First-principles data

| compound | space group | case | theory | result | expt. |
|---|---|---|---|---|---|
| HfZr2CN2 | P3m1 | - | LDA (VWN) | density of states within about 0.2 eV of the Fermi energy 0.287 states/eV per atom | - |
| NbAl | P-3m1 | - | LDA | density of states within about 0.2 eV of the Fermi energy 0.693 states/eV per atom; mean carrier speed at the Fermi energy 4.137 10⁵ m/s | - |
| tetragonal tungsten phosphide (WP) | I41md | - | PBEsol | density of states within about 0.2 eV of the Fermi energy 0.528 states/eV per atom; mean carrier speed at the Fermi energy 4.826 10⁵ m/s; VRH shear modulus G 124.1 GPa; Young's modulus E in the Hill approximation 321.4 GPa; elastic stiffness constant C11 430.0 GPa; elastic stiffness constant C12 205.7 GPa | - |
| tetragonal TaRhRu2 | P4/mmm | - | PBEsol | density of states within about 0.2 eV of the Fermi energy 0.949 states/eV per atom; mean carrier speed at the Fermi energy 4.716 10⁵ m/s; VRH shear modulus G 152.3 GPa; Young's modulus E in the Hill approximation 391.1 GPa; elastic stiffness constant C11 432.4 GPa; elastic stiffness constant C12 237.8 GPa | - |
| trigonal W2NbCN2 | P3m1 | - | optB86b-vdW | density of states within about 0.2 eV of the Fermi energy 0.330 states/eV per atom | - |
| hcp Ag | P63/mmc | +1% uniaxial strain along [1-100] | SCC-DFTB (tight binding) | density of states within about 0.2 eV of the Fermi energy 0.354 states/eV per atom; mean carrier speed at the Fermi energy 11.10 10⁵ m/s; energy difference ΔE with respect to the unstrained lattice 0.325 meV per atom; uniaxial stress (+ tensile, − compressive) 0.517 GPa | - |
| AlB2-type MgB2 | P6/mmm | -1.6% uniaxial strain along [0001] | PBEsol | density of states within about 0.2 eV of the Fermi energy 0.231 states/eV per atom; mean carrier speed at the Fermi energy 8.521 10⁵ m/s; orientationally averaged unscreened plasma frequency 7.189 eV; in-plane Drude plasma frequency 7.171 eV; unscreened plasma frequency along c 7.223 eV; ρ × λ (directional average) 8.889 10⁻¹⁶ Ω m² | MgB2 (P6/mmm): plasma energy = 6.3 eV (roughly, along c, from the spectral weight below 1.7 eV, at room temperature, by ellipsometry and reflectivity, on a single crystal); unstrained MgB2 (P6/mmm): plasma energy = 6.3 eV (in the basal plane, 295 K, ellipsometry and reflectivity) |
| hcp magnesium metal | P63/mmc | +1% biaxial strain in the (0001) plane | PBEsol | density of states within about 0.2 eV of the Fermi energy 0.432 states/eV per atom; orientationally averaged unscreened plasma frequency 7.732 eV; in-plane Drude plasma frequency 7.587 eV; unscreened plasma frequency along c 8.013 eV; ρ × λ (directional average) 9.488 10⁻¹⁶ Ω m²; in-plane ρλ product 9.783 10⁻¹⁶ Ω m² | - |
| C15 HfNi2 | - | - | LDA | density of states within about 0.2 eV of the Fermi energy 0.673 states/eV per atom; VRH shear modulus G 96.47 GPa; Young's modulus E in the Hill approximation 251.8 GPa; elastic stiffness constant C11 326.8 GPa; elastic stiffness constant C12 159.6 GPa; elastic stiffness constant C44 106.1 GPa | - |
| rock-salt boron phosphide | - | - | PBE+D3 | density of states within about 0.2 eV of the Fermi energy 0.372 states/eV per atom; mean carrier speed at the Fermi energy 10.89 10⁵ m/s; energy difference ΔE with respect to the wurtzite phase 1057 meV per atom | - |
| rock-salt titanium monocarbide | Fm-3m | +2.25% shear strain between [110] and [001] | PBE | density of states within about 0.2 eV of the Fermi energy 0.153 states/eV per atom; mean carrier speed at the Fermi energy 5.391 10⁵ m/s; orientationally averaged unscreened plasma frequency 3.590 eV; ρ × λ (directional average) 23.46 10⁻¹⁶ Ω m²; energy difference ΔE with respect to the unstrained lattice 2.573 meV per atom; shear stress component 3.668 GPa | - |
| tetragonal NbRh | P4/mmm | - | PBEsol | density of states within about 0.2 eV of the Fermi energy 0.806 states/eV per atom; mean carrier speed at the Fermi energy 6.207 10⁵ m/s; VRH shear modulus G 90.20 GPa; Young's modulus E in the Hill approximation 241.0 GPa; elastic stiffness constant C11 399.0 GPa; elastic stiffness constant C12 135.3 GPa | - |